Computed values

Calculations on α-SrSiO3 with DFT (LDA) yield a calculated Eg of 4.53 eV.
With DFT-HSE06, we obtain for Ir5RhSi4 (iridium rhodium silicide) [No. 12] ((001) in-plane biaxial strain of +3.6%) a calculated Eg of 0.00 eV.
With PET-OMAD-S (machine-learned potential), we obtain for TaNb2Mo5 intermetallic [No. 139] a mean atomic volume of 16.0 Å^3/atom.
Calculations on In5N2AsSb2 [Cm] with DFT-PBEsol yield a heat of formation of 0.10 eV/atom.
Calculations on LiInS2 (lithium indium sulfide) [No. 156] with PET-OMat-S (machine-learned potential) yield a mean atomic volume of 20.9 Å^3/atom. Experimentally, LiInS2 (Pna21) has a volume of 22.43 Å³/atom (diffraction).
Calculations on Al2InBP4 [No. 38] with DFT-r2SCAN yield a lowest zone-centre optic mode frequency (negative when imaginary) of 64.69 cm^-1, a direction-averaged lattice contribution to the thermal conductivity at 300 K of 15.28 W/mK and an isotopically pure lattice thermal conductivity κ_pure at 300 K, averaged over x, y and z of 15.34 W/mK.
With DFT-PBEsol, we obtain for Ga5P2As2Sb [R3m] a bulk modulus of 69 GPa.
With DFT-HSE06, we obtain for GaAl2Zn3Y3La3 [No. 44] a mean atomic volume of 25.3 Å^3/atom.
With DFT-r2SCAN, we obtain for ScTaC2 [R-3m] a phonon-limited in-plane resistivity ρab at 300 K of 18.28 uOhm cm, a phonon-limited electrical resistivity ρc at 300 K of 18.88 uOhm cm, an electron-phonon interaction constant lambda of 0.254 and a mean free path le of conduction electrons at 300 K of 15.18 nm.
Calculations on Ba2ScAgO4 [P4/mmm] with DFT-HSE06 yield a calculated Eg of 3.22 eV.
Calculations on La2B3C [No. 44] with PET-OMAD-S (machine-learned potential) yield a heat of formation of -0.17 eV/atom.
Calculations on CuGeAs2 [No. 122] with HISS yield a mean atomic volume of 21.1 Å^3/atom.